[r2SCAN meta-GGA] NaAlAs (space group C2/m): calculated band gap = 0.16 eV
[HSE06 hybrid DFT] ordered NaBr0.5I0.5 (space group No. 74): calculated band gap = 4.52 eV
[GAM] chromium nickel fluoride (CrNiF6) (space group No. 148), biaxially strained by -2% in the (0001) plane: calculated band gap = 0.00 eV
[HSE06 hybrid DFT] cesium barium fluoride (Cs2BaF4) (space group No. 139): calculated band gap = 7.00 eV
[HSE06 hybrid DFT] tin tungsten oxide (SnWO5) (space group No. 5), +3% strain along the [010] axis, no transverse cell relaxation: calculated band gap = 3.89 eV
[LDA+SOC] Na3 Nb1 S2 Se2 (space group No. 35), in the Ag3NbS2Se2 lattice: calculated band gap = 2.03 eV
[HSE06 hybrid DFT] magnesium tin oxide (MgSn3O4) (space group No. 99): calculated band gap = 1.54 eV
[DD-RSH-CAM] C4H12Cl2CoN20 (space group No. 104), P = 8 GPa: calculated band gap = 5.92 eV
[SCAN+rVV10] C6H14Cl4CoP2 (space group P21/c): calculated band gap = 2.44 eV
[HSE06+D3(BJ)] Au1 Bi2 Cu1 O2 S2 (space group No. 115), in the AgCuBi2O2S2 lattice: calculated band gap = 1.07 eV
[DFT (PBEsol)] LaCrO3 (space group R-3c): calculated band gap = 1.33 eV; vs lab value: LaCrO3 (orthorhombic, Pnma): optical gap 3.4 eV (optical measurement)
[DFT (PBEsol)] platinum sulfide (Pt3S4) (space group No. 166), P = 1 GPa: calculated band gap = 0.00 eV
[HSE06 hybrid DFT] thallium copper cadmium sulfide (TlCuCdS2) (space group No. 13): calculated band gap = 1.92 eV
[WC] hafnium sulfide (Hf2S) (space group No. 194), uniaxial strain ∥ [1-100]: -0.8%: calculated band gap = 0.00 eV
[HSE06+D3] Kr (space group No. 194): calculated band gap = 8.65 eV; vs lab value: Kr (solid, Fm-3m): band gap 11.7 eV (20 K, optical absorption)
[r2SCAN0] MgPb2ZnTe4 (space group P3m1): calculated band gap = 2.01 eV
[HSE06 hybrid DFT] Cl4 H1 Li5 (space group No. 139), uniaxial strain ∥ [110]: -1%: calculated band gap = 5.85 eV
[HSE12s+SOC] Sr-Ir-Ni compound SrIrNi (space group No. 74), uniaxial strain ∥ [100]: -1.6%: calculated band gap = 0.00 eV
[HSE06 hybrid DFT] Ni-Pd-Sn compound Ni2PdSn2 (space group No. 156), (0001)-plane biaxial strain: +1.5%, cell clamped out of plane: calculated band gap = 0.00 eV
[GW (G₀W₀@PBE)] wurtzite ZnS (space group No. 186): calculated band gap = 3.38 eV; vs lab value: band gap 3.91 eV (2H, 2 K, gap at Gamma)
[DFT (PBEsol)] Bi1 Ga2 Ir4 Nb4 Sb1 (space group No. 82), +2.25% shear, axes [110] and [001]: calculated band gap = 0.35 eV
[DFT-LDA] C2H2N2O (space group No. 62): calculated band gap = 3.77 eV
[HSE06 hybrid DFT] Pt2FeNi2Si2 (space group C2/m), spins parallel: calculated band gap = 0.00 eV
[DD-RSH-CAM] Ga7AlS8 (space group P3m1): calculated band gap = 2.53 eV
[DFT (PBEsol)] Ca1 Ir1 Pt1 Sn4 Sr1 (space group No. 38), biaxially strained by -1% in the (001) plane: calculated band gap = 0.00 eV
[SOGGA] C1 N2 O1 Te2 (space group No. 19): calculated band gap = 0.38 eV
[PBE0@PBE] Cd3Bi2S2Cl8 (space group C2/m): calculated band gap = 4.42 eV
[TM] cesium bismuth sulfide (CsBiS2) (space group No. 160), in the RbBiS2 lattice: calculated band gap = 1.22 eV; vs lab value: unstrained CsBiS2 (β, CsSbS2 type, P21/c): band gap 1.43 eV
[B3PW91] indium gallium aluminum phosphide (InGa4AlP6) (space group No. 25): calculated band gap = 2.67 eV
[WC] Co1 P1 S1 (space group No. 31) (remark: doubtful: the gap is so narrow that the bands may be crossed or inverted): calculated band gap = 0.10 eV; vs lab value: Co1 P1 S1 (pyrite-type derivative, tetragonal): band gap 0.4 eV (298 K)
[HSE06 hybrid DFT] MgZn2O3 (space group P3m1): calculated band gap = 2.96 eV; vs lab value: MgZn2O3 (alloy, P63mc): band gap 3.99 eV (film, optical transmission)
[LDA (VWN)] yttrium copper silicide (YCuSi) (space group No. 129), P = 6 GPa: calculated band gap = 0.00 eV